HfZrMoN3 [No. 186], O_N defect (next to 3 Hf and 3 Mo), 1 in every 24 substituted
functional: DFT-r2SCAN
lattice parameter a: 3.071 angstrom
unit cell dimension c: 16.54 angstrom
average of the 6 shortest interatomic distances from the doping site: 2.376 angstrom
change in average atomic volume: 0.824 %

Ag2CuAlSe4 [No. 82]
functional: DFT-r2SCAN
lattice parameter a: 5.833 angstrom
unit cell dimension c: 11.17 angstrom

diamond cubic Si [No. 227], Fe_Si defect, 1 in every 32 substituted
functional: DFT-r2SCAN
lattice parameter a: 5.423 angstrom
average of the 4 shortest interatomic distances from the doping site: 2.256 angstrom
change in average atomic volume: -0.949 %

TiIrCoAl [No. 99]
functional: DFT-r2SCAN
lattice parameter a: 3.017 angstrom
unit cell dimension c: 5.799 angstrom
crystallographic density Dx: 10.25 g/cm3
mean nearest-neighbour distance: 2.547 angstrom
minimum nearest-neighbour distance: 2.515 angstrom

In4Ga3Sb7 [No. 119]
functional: DFT-r2SCAN
lattice parameter a: 4.503 angstrom
unit cell dimension c: 44.77 angstrom

ScPt5Pd2 [No. 139]
functional: DFT-r2SCAN
lattice parameter a: 3.948 angstrom
unit cell dimension c: 15.86 angstrom

Zr3AlN [Cmcm], W substituting for Zr (15-fold site), 1 in 18
functional: DFT-r2SCAN
lattice parameter a: 3.348 angstrom
b-axis length: 11.44 angstrom
unit cell dimension c: 8.962 angstrom
average of the 2 shortest interatomic distances from the doping site: 2.192 angstrom
change in average atomic volume: -1.904 %

CoAuSn6 [No. 148], Pt_Au defect, 1 in every 4 substituted
functional: DFT-r2SCAN
lattice parameter a: 6.361 angstrom
unit cell dimension c: 16.33 angstrom
average of the 6 shortest interatomic distances from the doping site: 2.717 angstrom
change in average atomic volume: -0.472 %

Rb2CdCl2Br2 [I4/mmm], I substituting for Br, 1 in 10
functional: DFT-r2SCAN
lattice parameter a: 5.259 angstrom
unit cell dimension c: 17.07 angstrom
average distance from the dopant site to its nearest neighbor: 2.921 angstrom
change in average atomic volume: 1.003 %

Zr6SiSb2 [P31m], Nb substituting for Zr (12-fold site), 1 in 18
functional: DFT-r2SCAN
lattice parameter a: 7.543 angstrom
unit cell dimension c: 3.934 angstrom
average of the 12 shortest interatomic distances from the doping site: 3.079 angstrom
change in average atomic volume: -0.904 %

BiAlF6 [No. 148], Hf_Bi defect, 1 in every 4 substituted
functional: DFT-r2SCAN
lattice parameter a: 5.295 angstrom
unit cell dimension c: 14.46 angstrom
average of the 6 shortest interatomic distances from the doping site: 2.004 angstrom
change in average atomic volume: 5.693 %

RuSn2 [I4/mcm]
functional: DFT-r2SCAN
lattice parameter a: 6.381 angstrom
unit cell dimension c: 5.767 angstrom
crystallographic density Dx: 9.575 g/cm3
mean nearest-neighbour distance: 2.789 angstrom
average bond length from Sn to its 15 closest atoms: 3.227 angstrom
experiment: a = 6.389, c = 5.693 Å (diffraction)

Nb4Ru5Co [C2/m]
functional: DFT-r2SCAN
lattice parameter a: 14.23 angstrom
b-axis length: 4.202 angstrom
unit cell dimension c: 5.362 angstrom
crystallographic density Dx: 10.33 g/cm3
mean nearest-neighbour distance: 2.605 angstrom
conventional unit-cell parameter β: 110.2 degrees

Ta6W5Mo [No. 71]
functional: DFT-PBEsol
lattice parameter a: 4.534 angstrom
b-axis length: 6.410 angstrom
unit cell dimension c: 13.61 angstrom
crystallographic density Dx: 17.64 g/cm3
mean nearest-neighbour distance: 2.773 angstrom
minimum nearest-neighbour distance: 2.771 angstrom

ScZnIn2 [No. 63]
functional: DFT-r2SCAN
lattice parameter a: 6.219 angstrom
b-axis length: 10.49 angstrom
unit cell dimension c: 5.012 angstrom
crystallographic density Dx: 6.906 g/cm3
mean nearest-neighbour distance: 3.007 angstrom
minimum nearest-neighbour distance: 2.992 angstrom

Ba2RhCu2 [No. 166], Fe_Cu defect, 1 in every 14 substituted
functional: DFT-r2SCAN
lattice parameter a: 4.334 angstrom
unit cell dimension c: 28.25 angstrom
average of the 10 shortest interatomic distances from the doping site: 2.834 angstrom
change in average atomic volume: -0.581 %

Y2C3N6 [C2/m], Be substituting for C (site 2 of 2), 1 in 9
functional: DFT-HSE06
lattice parameter a: 14.26 angstrom
b-axis length: 3.794 angstrom
unit cell dimension c: 5.203 angstrom
average of the 2 shortest interatomic distances from the doping site: 1.650 angstrom
change in average atomic volume: 0.011 %

rutile-type RuO2, Cd_Ru defect, 12.5% Cd-doped
functional: DFT-r2SCAN
lattice parameter a: 4.549 angstrom
unit cell dimension c: 3.117 angstrom
average of the 6 shortest interatomic distances from the doping site: 2.188 angstrom
change in average atomic volume: 3.433 %

CrPS3Te [No. 12]
functional: r²SCAN+rVV10
lattice parameter a: 11.75 angstrom
b-axis length: 7.657 angstrom
unit cell dimension c: 6.240 angstrom
crystallographic density Dx: 3.631 g/cm3
mean nearest-neighbour distance: 2.174 angstrom
conventional unit-cell parameter β: 90.70 degrees

CaRuO3 [No. 182]
functional: DFT-r2SCAN
lattice parameter a: 5.480 angstrom
unit cell dimension c: 5.110 angstrom

Ba3Sr4 [No. 139], La_Sr defect (next to 6 Ba and 8 Sr), 1 in every 20 substituted
functional: DFT-r2SCAN
lattice parameter a: 4.950 angstrom
unit cell dimension c: 33.72 angstrom
average of the 14 shortest interatomic distances from the doping site: 4.431 angstrom
change in average atomic volume: -1.333 %

MgTiPd [No. 129], Nb_Ti defect, 1 in every 8 substituted
functional: DFT-r2SCAN
lattice parameter a: 3.167 angstrom
unit cell dimension c: 10.08 angstrom
average of the 14 shortest interatomic distances from the doping site: 2.949 angstrom
change in average atomic volume: 0.501 %

ordered LaCuGe0.5Sn0.5 [No. 187], As_Ge defect, 1 in every 4 substituted
functional: DFT-r2SCAN
lattice parameter a: 4.428 angstrom
unit cell dimension c: 8.334 angstrom
average of the 3 shortest interatomic distances from the doping site: 2.610 angstrom
change in average atomic volume: -0.215 %

FeGa4Al [No. 140], Ge_Al defect, 1 in every 4 substituted
functional: DFT-PBEsol
lattice parameter a: 6.260 angstrom
unit cell dimension c: 9.382 angstrom
average of the 2 shortest interatomic distances from the doping site: 2.290 angstrom
change in average atomic volume: 0.407 %

MgPb3S3Se [No. 160], P_Se defect, 1 in every 4 substituted
functional: DFT-r2SCAN
lattice parameter a: 4.080 angstrom
unit cell dimension c: 41.07 angstrom
average of the 6 shortest interatomic distances from the doping site: 2.905 angstrom
change in average atomic volume: -1.369 %

Ag₂AlBS₄ [I4̄, No. 82], B-site Zn, 1 in 5
functional: DFT-r2SCAN
lattice parameter a: 5.602 angstrom
unit cell dimension c: 9.745 angstrom
average of the 4 shortest interatomic distances from the doping site: 2.292 angstrom
change in average atomic volume: 2.526 %

Cs2NbSeCl5 [I4mm], S substituting for Se, 1 in 4
functional: DFT-r2SCAN
lattice parameter a: 7.382 angstrom
unit cell dimension c: 10.55 angstrom
average distance from the dopant site to its nearest neighbor: 2.195 angstrom
change in average atomic volume: -0.525 %

ZnVO3 [Pnma]
functional: DFT-r2SCAN
lattice parameter a: 5.085 angstrom
b-axis length: 7.437 angstrom
unit cell dimension c: 5.056 angstrom
crystallographic density Dx: 5.708 g/cm3
mean nearest-neighbour distance: 1.912 angstrom
minimum nearest-neighbour distance: 1.862 angstrom

MoCo2Al [No. 225]
functional: DFT-r2SCAN
lattice parameter a: 5.861 angstrom
crystallographic density Dx: 7.945 g/cm3
mean nearest-neighbour distance: 2.538 angstrom
minimum nearest-neighbour distance: 2.538 angstrom

BaCu3O4 [Cmmm]
functional: DFT-r2SCAN
lattice parameter a: 5.508 angstrom
b-axis length: 10.97 angstrom
unit cell dimension c: 3.954 angstrom
experiment: a = 5.5, b = 10.98, c = 3.92 Å (diffraction, on the paper's own axes)

Cu17In2 [R-3m], Ni substituting for Cu (14-fold site), 1 in 34
functional: DFT-r2SCAN
lattice parameter a: 8.281 angstrom
unit cell dimension c: 12.38 angstrom
average of the 14 shortest interatomic distances from the doping site: 2.667 angstrom
change in average atomic volume: -0.354 %

Hg5ZnS6 [No. 156]
functional: DFT-r2SCAN
lattice parameter a: 4.115 angstrom
unit cell dimension c: 20.37 angstrom